First-principles data

* TiNb2 (Cmcm, no. 63): PET-OMat-S (machine-learned potential) cell volume per atom 17.9 Å³/atom
* Ag2O3 (Fdd2): r²SCAN cell volume per atom 12.5 Å³/atom; vs lab value: volume = 12.36 Å³/atom (diffraction)
* Cu5Pt5InPb (Pmm2, no. 25), 2 + 2 superlattice: r²SCAN cell volume per atom 14.9 Å³/atom
* Cr4AlGa (P4/mmm, no. 123), 1 + 1 superlattice: AM05 cell volume per atom 12.1 Å³/atom